First-principles data

With DD-r2SCANH with spin-orbit coupling, we obtain for Cs5TlSc2B4O12 (P-3m1) a calculated band gap of 5.2 eV.

With HSE06, we obtain for SnTi3Zr2Ra6O18 (P-3m1) a calculated band gap of 4.1 eV.

With an optimally tuned hybrid with spin-orbit coupling, we obtain for wolframite-type scandium tantalate a calculated band gap of 6.4 eV.

With r2SCAN+rVV10, we obtain for ZrK2Sb2Se6 (C2/m) a calculated band gap of 1.4 eV.

Calculations on ErLuH2O2 (P-4m2) with DD-r2SCANH (remark: 4f levels left out) yield a calculated band gap of 5.8 eV.

Measurements on ZnO (wurtzite, P63mc) find a band gap of 3.37 eV (bulk). Calculations on zinc oxide (P63mc) with DD-RSH-CAM with spin-orbit coupling yield a calculated band gap of 3.8 eV.

In the lab, SnTiO3 (R-3) shows a band gap of 1.82 eV (powder, diffuse reflectance). Calculations on tetragonal perovskite SnTiO3 (P4mm) with DD-RSH-CAM with spin-orbit coupling yield a calculated band gap of 2.8 eV.

Calculations on InSiPSe (R3m) with r2SCAN+rVV10 yield a calculated band gap of 0.7 eV.

When Ga0.25Al0.75N (alloy, wurtzite, P63mc) is measured, the band gap is 5.25 eV (film, 300 K, deep-UV photoluminescence). Calculations on ordered Ga0.25Al0.75N (Pmn21) with HSE06 yield a calculated band gap of 5.0 eV.

With r²SCAN, we obtain for Be2Cu (Fd-3m) a calculated band gap of 0.0 eV.

Calculations on VMg3S4 (P-6m2) with HSE06 yield a calculated band gap of 3.1 eV.

With DD-r2SCANH with spin-orbit coupling, we obtain for barium iodate (C2/c) a calculated band gap of 6.2 eV.

Calculations on ThMgSe3 (Cmcm) with HSE06 yield a calculated band gap of 1.5 eV.

With HSE06, we obtain for ordered ZnTe0.25Se0.75 (P-43m) a calculated band gap of 2.1 eV.

Calculations on Ru4ThAs10P2 (C2/m) with r²SCAN yield a calculated band gap of 0.3 eV.

With HSE06, we obtain for lead diselenide (Pa-3) a calculated band gap of 0.9 eV.